cubic CoSe2 (space group Pa-3) was studied in r2SCANh, where its energy of formation equals -0.36 eV/atom. When it is measured, the formation enthalpy is -92.5 kJ/mol (298.15 K, from cell measurements at 343 to 431 K, electrochemical cell).
Within revPBE, Eu9MgB20O41S2 (space group P63/m, #176) is found to have an energy of formation of -2.47 eV/atom.
Al2SiO4(OH)2 (space group Pnma, #62) was studied in vdW-DF3-opt2, where its energy of formation equals -2.56 eV/atom.
hexagonal InGaO3 was studied in r2SCAN+D3, where its energy of formation equals -2.01 eV/atom.
B2 LaMg (space group Pm-3m, #221) was studied in r2SCAN+D3, where its energy of formation equals -0.12 eV/atom. In the lab, it shows a formation enthalpy of -17.991 kJ/mol (298 K).
Ti3O5(OH)2 (space group C2/m, #12) was studied in BLYP, where its energy of formation equals -2.58 eV/atom.
Within r2SCAN, corrected for spin-orbit coupling, sillenite-type Bi12TiO20 is found to have an energy of formation of -1.33 eV/atom.
Within HSEsol, strontianite (SrCO3) (space group Pnma, #62) is found to have an energy of formation of -2.44 eV/atom. When SrCO3 (Pnma) is measured, the formation enthalpy is -1220.1 kJ/mol, or -2.5291 eV/atom (298 K).
Ag5SbS4 (space group Cmc21) was studied in BEEF-vdW, where its energy of formation equals -0.12 eV/atom.
Within RPBE, Bi7O5F11 (space group C2, #5) is found to have an energy of formation of -1.92 eV/atom.
Pd2In3 (space group P-3m1, #164) was studied in rev-vdW-DF2, where its energy of formation equals -0.46 eV/atom. Experimentally, Pd2In3 (P-3m1) has a formation enthalpy of -276.2 kJ/mol (powder, 320 K, liquid-tin solution calorimetry).
FeSi-type OsSi was studied in r2SCAN+rVV10, corrected for spin-orbit coupling, where its energy of formation equals -0.33 eV/atom. In the lab, it shows a formation enthalpy of -65.2 kJ/mol, or -0.338 eV/atom (298 K).